First-principles data

1. hexagonal Ta₂W₃CN₄ (P6̄m2), P_C defect, 1-in-4 replacement: PBE (remark: doubtful: it includes the strain energy of another functional's geometry) substitution energy 1.5 eV
2. orthorhombic Y₂Sc₂In₃N₇ (Imm2), C_N defect (site 1 of 7), dopant: C, 7.14%: r2SCAN (remark: doubtful: the moment doesn't fit the electron count, so bands are partly filled on this k-mesh) net spin moment of the cell 0.875 μB, largest spin moment on one atom 0.339 μB
3. hexagonal CuO (P6₃mc), Ga_Cu defect, dopant: Ga, 25%: LDA lattice constant a 3.138 Å, lattice constant c 5.270 Å, mean distance from the doped site to its 4 nearest neighbours 1.885 Å, change in volume per atom 5.928 %
4. Bi2SeTe2 (R3m), sheet, 1 layer: LDA (remark: doubtful) ionization energy 6.1 eV
5. Mg4PdZn (C2/m), (100) surface, 15.2 Å film: PBE calculated band gap 0.0 eV
6. AlSb, (112̄0)-cut slab, ~11 Å thick, outermost Sb replaced by As: LDA ionization energy 5.4 eV
7. gamma-In₂Se₃ (P6₁), neutral V_Se defect (site 1 of 3), 30-atom host supercell: PBEsol mean outward shift of the defect site's first shell of neighbours -0.157 Å, largest shift of a host atom 0.736 Å
8. Si₂AsP, 2D form: r2SCAN (remark: doubtful: it includes the strain energy of another functional's geometry) energy of formation -0.1 eV/atom
9. PbCl2-type ThS₂(001) surface, 4.3 Å slab: PBE0 ionization energy 7.9 eV
10. monoclinic W₂ReMoS₇Se (Pm): PBE+D3(BJ) mean distance from Mo to its 6 nearest neighbours 2.407 Å, mean distance from Re to its 6 nearest neighbours 2.437 Å
11. orthorhombic In₂GaAlAs₄ (Pmm2): LDA lattice constant a 4.112 Å, lattice constant b 8.223 Å, lattice constant c 5.831 Å
12. tetradymite-type Sb₂SeTe₂, 2D form, layer number N = 1: HSE06 electron affinity 4.1 eV
13. zincblende HfC(110) surface, 3.6 Å slab: PBE ionization energy 3.8 eV
14. ZnGeCl₆, 2D form: HSE06@PBE ionization energy 8.8 eV
15. hexagonal HfMoN₂ (P6̄m2): PBE elastic constant C13 157.7 GPa, elastic constant C33 615.6 GPa, elastic constant C44 175.0 GPa, Poisson's ratio (Hill average) 0.240, longitudinal speed of sound in a polycrystal 6.830 km/s, transverse speed of sound in a polycrystal 3.994 km/s
16. tetragonal Zr₂N (P4₂/mnm), O_N defect, 1-in-8 replacement: PBEsol substitution energy -1.5 eV
17. IrRh₅, (100)-cut slab, film thickness ~13 Å, {111}-oriented with respect to the parent cubic axes, Pt in place of the outermost Rh: PBEsol (remark: doubtful) density of states within about 0.2 eV of the Fermi level 1.375 states/eV per atom
18. tetragonal SnCuO₂ (P4mm), 2D form, layer number N = 1: LDA (remark: doubtful) density of states within about 0.2 eV of the Fermi level 0.251 states/eV per atom
19. orthorhombic Mg₂ZnO₃(001) surface (Immm), 18.2 Å slab: r2SCAN (remark: doubtful: it includes the strain energy of another functional's geometry) surface energy 2.3 J/m2
20. orthorhombic SrCaSi(010) surface (Pnma), 4.9 Å slab: PBE ionization energy 0.6 eV
21. monoclinic ReWMo₂P₄I₄ (Pm): r2SCAN+D3(BJ) volume 22 Å³/atom
22. orthorhombic TiNbSi₄(010) surface (Amm2), 5.3 Å slab: PBE density of states within about 0.2 eV of the Fermi level 0.659 states/eV per atom
23. MoS₂, 2D form: revPBE electron affinity 4.1 eV
24. CsCl-type MnPd(110) surface, 4.3 Å slab: r2SCAN (remark: not the ground state; doubtful) work function 4.3 eV
25. 2H-MoTe₂, 2D form, layer number N = 1: r2SCAN electron affinity 3.9 eV; vs lab value: MoTe2 (P63/mmc): electron affinity 4.14 eV (film, 5.6 nm, UPS valence edge combined with the Tauc gap)
26. tetragonal LaIrSi₃ (I4mm), neutral V_Ir defect, 25-atom host supercell: r2SCAN mean outward shift of the defect site's first shell of neighbours -0.008 Å, largest shift of a host atom 0.262 Å
27. monoclinic In₃GaN₄ (Pm), Cd_Ga defect, 1-in-4 replacement: PBE+D3 (remark: doubtful: it includes the strain energy of another functional's geometry) substitution energy 2.8 eV
28. tetragonal MgGeAs₂ (I4̄2d): r2SCAN volume 25 Å³/atom
29. rhombohedral InGaTe₂ (R3̄m), As_Te defect, dopant: As, 7.14%: r2SCAN density of states within about 0.4 eV of the Fermi level 0.380 states/eV per atom
30. NaBS2 (P21/c), neutral Na vacancy, 32-atom cell, from the pure elements: LDA (remark: doubtful: it includes the strain energy of another functional's geometry) defect formation energy 3.5 eV
31. SiC, sheet: PBE lattice constant a 3.103 Å, mean distance to the nearest neighbour 1.791 Å, height between the outermost atoms 0.000 Å, mean distance from Si to its 3 nearest neighbours 1.791 Å
32. tetragonal Ti₈N₅ (P4̄m2): LDA density of states within about 0.4 eV of the Fermi level 0.571 states/eV per atom